Simulation summary

Formula	Symmetry	experimental value	Functional	Atomic volume [A^3/atom]
FrNdCdSe3	Cmcm	-	r2SCAN+rVV10	33.2
cattiite (Mg₃(PO₄)₂·22H₂O)	-	volume = 8.44 Å³/atom (diffraction)	r2SCAN+rVV10	8.1
Rh₂Ca₅	C2/c	-	r²SCAN	28.1
Al₇Ta	Fm3̄m	-	r²SCAN	16.0
CrMo₂Si₆	C222	-	r²SCAN	12.8
SrCa8Rh2	C2/m	-	r²SCAN	36.7
NH₄SmHP₃O₁₀	P1̄	volume = 10.75 Å³/atom (diffraction)	r2SCAN+rVV10	10.5
Al₃Fe₂La	P6/mmm	-	r²SCAN	17.9
Mg₆CuCaO₈	P4/mmm	-	r²SCAN	9.9
ThCeCsTe₆	Amm2	-	r2SCAN+rVV10	38.0
CsCaAs	P4/nmm	-	r2SCAN+rVV10	36.3
Zn₅Rh₄Mg	C2/m	-	r²SCAN	13.6